Calculated properties

When AlV4C3 MAX phase is calculated with r²SCAN, the highest mode slope is 3.4 cm-1/GPa, the highest mode Gruneisen parameter is 1.05, the least Gruneisen parameter of modes from 50 cm-1 is 1.0 and the bulk modulus is 231 GPa. We ran r²SCAN on FeTaSi (Pnma, no. 62) and found that its highest mode slope is 2.7 cm-1/GPa, its highest mode Gruneisen parameter is 1.25, its least Gruneisen parameter of modes from 50 cm-1 is 1.02 and its bulk modulus is 195 GPa. We ran r²SCAN on Sn3AuBa (I4mm, no. 107) and found that its highest mode slope is 5.7 cm-1/GPa, its highest mode Gruneisen parameter is 1.90, its least Gruneisen parameter of modes from 50 cm-1 is 1.7 and its bulk modulus is 56 GPa. When BeMgTe2 (I-42d, no. 122) is calculated with r2SCAN+rVV10, the highest mode slope is 12.6 cm-1/GPa, the highest mode Gruneisen parameter is 1.34, the least Gruneisen parameter of modes from 50 cm-1 is -1.1 and the bulk modulus is 48 GPa. We ran r²SCAN on ordered Hf0.75Ti0.25O2 (P-1, no. 2) and found that its highest mode slope is 2.7 cm-1/GPa, its highest mode Gruneisen parameter is 0.60 and its bulk modulus is 176 GPa. We ran r²SCAN on VTi5C6 (C2/m, no. 12) and found that its highest mode slope is 3.0 cm-1/GPa, its highest mode Gruneisen parameter is 1.11, its least Gruneisen parameter of modes from 50 cm-1 is 1.11 and its bulk modulus is 273 GPa. When YNi3 (R-3m) is calculated with r²SCAN, the highest mode slope is 4.6 cm-1/GPa, the highest mode Gruneisen parameter is 2.19, the least Gruneisen parameter of modes from 50 cm-1 is 0.4 and the bulk modulus is 144 GPa. We ran r²SCAN on Al2Ca3Si2 (Immm, no. 71) and found that its highest mode slope is 8.7 cm-1/GPa, its highest mode Gruneisen parameter is 1.04, its least Gruneisen parameter of modes from 50 cm-1 is 0.5 and its bulk modulus is 51 GPa. We ran r²SCAN on AlCu (C2/m, no. 12) and found that its highest mode slope is 5.1 cm-1/GPa, its highest mode Gruneisen parameter is 1.74, its least Gruneisen parameter of modes from 50 cm-1 is 1.74 and its bulk modulus is 131 GPa. When CaGeP2O8 (C2/c, no. 15) is calculated with r²SCAN, the highest mode slope is 4.6 cm-1/GPa, the highest mode Gruneisen parameter is 0.31, the least Gruneisen parameter of modes from 50 cm-1 is 0.18 and the bulk modulus is 82 GPa. We ran r²SCAN on La3SbO7 (Cmcm, no. 63) and found that its highest mode slope is 5.0 cm-1/GPa, its highest mode Gruneisen parameter is 0.87, its least Gruneisen parameter of modes from 50 cm-1 is 0.1 and its bulk modulus is 124 GPa. When Cu3Y3Sb4 (I-43d, no. 220) is calculated with r²SCAN, the highest mode slope is 4.8 cm-1/GPa, the highest mode Gruneisen parameter is 1.91, the least Gruneisen parameter of modes from 50 cm-1 is 1.2 and the bulk modulus is 82 GPa. We ran r²SCAN on TaY6O12 (R-3, no. 148) (remark: In frozen waves, with the same functional and other k-points, the mode nearest to the one at 87 cm⁻¹ lies at 117, so that frequency is doubtful) and found that its highest mode slope is 5.2 cm-1/GPa, its highest mode Gruneisen parameter is 1.12, its least Gruneisen parameter of modes from 50 cm-1 is 1.03 and its bulk modulus is 163 GPa. When brannerite-type magnesium metavanadate is calculated with r²SCAN, the highest mode slope is -11.4 cm-1/GPa, the highest mode Gruneisen parameter is -0.39 and the bulk modulus is 33 GPa. We ran r²SCAN on TiCa2O4 (Pnma, no. 62) and found that its highest mode slope is 4.1 cm-1/GPa, its highest mode Gruneisen parameter is 0.47, its least Gruneisen parameter of modes from 50 cm-1 is -1.3 and its bulk modulus is 89 GPa. When cubic perovskite potassium magnesium hydride is calculated with r²SCAN, the highest mode slope is 43.5 cm-1/GPa, the highest mode Gruneisen parameter is 1.35, the least Gruneisen parameter of modes from 50 cm-1 is 0.54 and the bulk modulus is 38 GPa. We ran r²SCAN on MgSiAsP (Cc, no. 9) and found that its highest mode slope is 9.0 cm-1/GPa, its highest mode Gruneisen parameter is 1.37, its least Gruneisen parameter of modes from 50 cm-1 is -1.2 and its bulk modulus is 71 GPa. We ran r²SCAN on tricopper silicide (Pm-3m, no. 221) and found that its highest mode slope is 4.3 cm-1/GPa, its highest mode Gruneisen parameter is 2.49, its least Gruneisen parameter of modes from 50 cm-1 is 2.04 and its bulk modulus is 164 GPa. We ran r2SCAN+rVV10 on C3H5LiO2 (P21/c) and found that its highest mode slope is 11.3 cm-1/GPa, its highest mode Gruneisen parameter is 0.05, its least Gruneisen parameter of modes from 50 cm-1 is -0.03 and its bulk modulus is 14 GPa. We ran r²SCAN on M'-fergusonite erbium orthotantalate and found that its highest mode slope is 3.0 cm-1/GPa, its highest mode Gruneisen parameter is 0.58, its least Gruneisen parameter of modes from 50 cm-1 is -1.43 and its bulk modulus is 155 GPa. We ran r²SCAN on GaPd2Y (Pnma, no. 62) and found that its highest mode slope is 4.0 cm-1/GPa, its highest mode Gruneisen parameter is 1.92, its least Gruneisen parameter of modes from 50 cm-1 is 1.1 and its bulk modulus is 117 GPa. When NiLaP (P6_3/mmc, no. 194) is calculated with r²SCAN, the highest mode slope is 5.9 cm-1/GPa, the highest mode Gruneisen parameter is 2.33, the least Gruneisen parameter of modes from 50 cm-1 is 0.4 and the bulk modulus is 111 GPa. When hexagonal close-packed yttrium is calculated with r²SCAN, the highest mode slope is 6.2 cm-1/GPa, the highest mode Gruneisen parameter is 2.00, the least Gruneisen parameter of modes from 50 cm-1 is 0.5 and the bulk modulus is 41 GPa. Experimentally, it has a bulk modulus of 40 GPa (hcp, equation of state fit). We ran r2SCAN+rVV10 on ordered Mg0.5Cd0.5Te (Pm, no. 6) and found that its highest mode slope is 10.9 cm-1/GPa, its highest mode Gruneisen parameter is 0.90, its least Gruneisen parameter of modes from 50 cm-1 is -0.6 and its bulk modulus is 23 GPa. When B2 ZnAu (Pm-3m, no. 221) is calculated with r²SCAN, the highest mode slope is 3.4 cm-1/GPa, the highest mode Gruneisen parameter is 3.40, the least Gruneisen parameter of modes from 50 cm-1 is 3.4 and the bulk modulus is 136 GPa. Measurements on it find a bulk modulus of 138.4 GPa (single crystal, from measured elastic constants). When Ca2As (I4/mmm) is calculated with r2SCAN+rVV10, the highest mode slope is 3.3 cm-1/GPa, the highest mode Gruneisen parameter is 0.55, the least Gruneisen parameter of modes from 50 cm-1 is 0.55 and the bulk modulus is 41 GPa. When 1T-PtSe2 (P-3m1) is calculated with r2SCAN+rVV10, the highest mode slope is -1.8 cm-1/GPa, the highest mode Gruneisen parameter is -0.17, the least Gruneisen parameter of modes from 50 cm-1 is -0.22 and the bulk modulus is 21 GPa. When Cd2GeSiAs4 (I-4) is calculated with r2SCAN+rVV10, the highest mode slope is 7.5 cm-1/GPa, the highest mode Gruneisen parameter is 1.33, the least Gruneisen parameter of modes from 50 cm-1 is 0.0 and the bulk modulus is 67 GPa. When Cu3Ni (Pm-3m, no. 221) is calculated with r²SCAN, the highest mode slope is 3.5 cm-1/GPa, the highest mode Gruneisen parameter is 2.30, the least Gruneisen parameter of modes from 50 cm-1 is 1.84 and the bulk modulus is 179 GPa. When InV3O9 (C2/c) is calculated with r²SCAN, the highest mode slope is 3.6 cm-1/GPa, the highest mode Gruneisen parameter is 0.11, the least Gruneisen parameter of modes from 50 cm-1 is -2.5 and the bulk modulus is 31 GPa. When AlAuTi (P6_3/mmc, no. 194) is calculated with r²SCAN, the highest mode slope is 3.9 cm-1/GPa, the highest mode Gruneisen parameter is 1.53, the least Gruneisen parameter of modes from 50 cm-1 is 1.29 and the bulk modulus is 134 GPa. When Ga6Y (P4/nbm, no. 125) is calculated with r²SCAN, the highest mode slope is 3.2 cm-1/GPa, the highest mode Gruneisen parameter is 0.84, the least Gruneisen parameter of modes from 50 cm-1 is 0.8 and the bulk modulus is 69 GPa.